First-principles data

AlSb (space group F-43m), (110) surface, 8.8 Å film by PBEsol => EA 4.16 eV; vs observed: electron affinity 3.65 eV (single crystal, (110) face, photoelectric threshold minus gap)
rock-salt lead selenide (space group Fm-3m, #225) by PBE => maximum zone-centre vibrational frequency of the computational cell 81.61 1/cm
B2 CaTl, neutral point defect H_{i}, Tl-rich limit, 32-atom supercell by r2SCAN+D4 => E_form 0.26 eV
orthorhombic Ba7Ga4As9 (space group Pmmn, #59), neutral point defect V_{Ba} (7-fold site), 40-atom supercell by PBEsol => average outward relaxation of the first-neighbor shell around the defect -0.030 angstrom, maximum atomic displacement in the host lattice 0.419 angstrom
SnGe3 (space group P63mc), neutral Ge vacancy (next to 3 Ge and 1 Sn), 32-atom cell by PBEsol => average outward relaxation of the first-neighbor shell around the defect -0.509 angstrom, maximum atomic displacement in the host lattice 1.891 angstrom
monoclinic RuCoNi (space group P21/m, #11), (100) face, 8.7 Å thick film by r2SCAN+rVV10 (remark: doubtful) => workfunction 4.74 eV
hexagonal lanthanum chloride, point defect S_{Cl}, on 1 of 18 sublattice sites by PBE => net magnetic moment of the simulation cell (spin only) 0.999 μ_B, largest on-site spin moment 0.480 μ_B
Sr2LaTaAs4 (space group C2/m), (100) surface, 14.3 Å film by revPBE => workfunction 1.62 eV
monoclinic Cd4SSe3 (space group Cm, #8) by LDA => a-axis lattice constant 15.56 angstrom, b lattice parameter 4.211 angstrom, cell length c 7.288 angstrom, angle β between the conventional lattice vectors a and c 117.9 °
rhombohedral Sn2GeSi (space group R3m, #160), (11-20) face, H-terminated 8.5 Å slab by r²SCAN => EA 3.66 eV
Janus PtSSe, sheet, 1-layer slab by PBE+D3(BJ) (remark: doubtful) => EA 4.79 eV
TaWO4 (space group Cmmm), Br substituting for O (next to 2 Ta and 1 W), 6.25% Br by r2SCAN+rVV10 => DOS near EF (about ±0.4 eV) 0.418 states/eV per atom
MoSSe, neutral S vacancy in a sheet, 36-atom cell by PBE (remark: doubtful) => EA 4.09 eV
Sb2S3 (space group R-3m), sheet, 2 layers by r2SCAN+rVV10 => E_vac − E_VBM 5.71 eV
W2MoSi6 (space group C222), (001) surface, 13.2 Å film by PBEsol => average nearest-neighbour interatomic distance 2.496 angstrom, slab thickness d between the centres of the outermost atoms 11.08 angstrom, smallest interatomic separation 2.430 angstrom
trigonal lead(II) bromide (PbBr2) (space group P3m1, #156), sheet, 2-layer by HSE06@PBE => theoretical minimum vertical band gap 3.593 eV; vs observed: bulk PbBr2 (Pnma): optical gap 3.93 eV (8 K, two-photon excitation spectroscopy)